First-principles data

## monoclinic Th<sub>3</sub>B<sub>2</sub>C<sub>3</sub> (P2/m), uniaxial [001] strain of -2%
r²SCAN results
atomic volume: 16.0 A^3/atom

## monoclinic MgCdZn<sub>2</sub>O<sub>4</sub> (Pm), (100) biaxial strain, ε<sub>∥</sub> = +3%, ε<sub>⊥</sub> = 0
GGA-PBE results
total energy per atom referenced to zero strain: 16.39 meV atom⁻¹
average in-plane stress (tensile positive): 6.403 GPa

## WMo3S4Se4 (Cm), +4.5% uniaxial strain along [001], other dimensions held
GFN1-xTB (tight binding) results
harmonic average of the effective mass of holes over crystal directions: 2.007 m_0

## Bi<sub>2</sub>InSbTe<sub>6</sub>, sheet, biaxially strained in plane by +2%
GGA-PBE results
calculated E<sub>g</sub> (direct): 0.881 eV

## HfZrWC (P-6m2)
r²SCAN results
density: 11.81 g/cm3
⟨d<sub>NN</sub>⟩: 2.412 Å
length of lattice vector a: 3.125 Å
unit-cell edge length c: 15.48 Å
mean distance between the zirconium site and the 12 closest atoms: 3.153 Å

## cubic Re<sub>3</sub>SnC (Pm-3m)
PET-OMat-S (machine-learned potential) results
frequency of the lowest Γ-point optical mode (negative values denote imaginary frequencies): -114.2 cm^-1

## trigonal ZrSi<sub>3</sub>C<sub>2</sub>Ge<sub>2</sub> (P3m1)
SevenNet-0 (machine-learned potential) results
atomic volume: 15.4 A^3/atom

## In4TeSeS2 (#156)
HSE06@PBE results
calculated bandgap energy: 0.70 eV

## trigonal In<sub>3</sub>Ga<sub>2</sub>AlP<sub>6</sub> (P3m1), (0001) in-plane biaxial strain of +1.2%
GFN1-xTB (tight binding) results
total energy per atom referenced to zero strain: 2.824 meV atom⁻¹
average in-plane stress (tensile positive): 1.548 GPa

## rhombohedral ordered W<sub>0.75</sub>Mo<sub>0.25</sub> (R-3m), (0001) in-plane biaxial strain of -1%
optB88-vdW results
DOS within ~0.2 eV of E<sub>F</sub>: 0.510 states/eV per atom
mean magnitude of the group velocity on the Fermi surface: 7.708 10⁵ m/s

## InGaO3 (C2/m)
SevenNet-0 (machine-learned potential) results
atomic volume: 12.1 A^3/atom
experiment: InGaO3 (P63/mmc): volume 11.42 Å³/atom (diffraction)

## trigonal ZnSnSSe (P3m1)
GGA-PBEsol results
remark: doubtful
mean clamped-ion dielectric constant: 8.832
polarization-averaged long-wavelength refractive index: 2.972

## trigonal Mg<sub>2</sub>ZnO<sub>3</sub> (P-3m1), (0001) in-plane biaxial strain of -1.6%
rigid-ion Morse (force field) results
total energy per atom referenced to zero strain: 5.637 meV atom⁻¹
average in-plane stress (tensile positive): -6.191 GPa

## D0a NbNi<sub>3</sub>, (010) biaxial strain, ε<sub>∥</sub> = +2.4%, ε<sub>⊥</sub> = 0
AM05 results
DOS within ~0.2 eV of E<sub>F</sub>: 0.680 states/eV per atom

## hexagonal Ba<sub>6</sub>CN<sub>2</sub>Te (P-6m2)
MACE-MPA-0 (machine-learned potential) results
E<sub>form</sub>: -0.19 eV atom⁻¹

## AgCu4NiSn2 (R3m)
PET-OMat-S (machine-learned potential) results
frequency of the lowest Γ-point optical mode (negative values denote imaginary frequencies): 24.92 cm^-1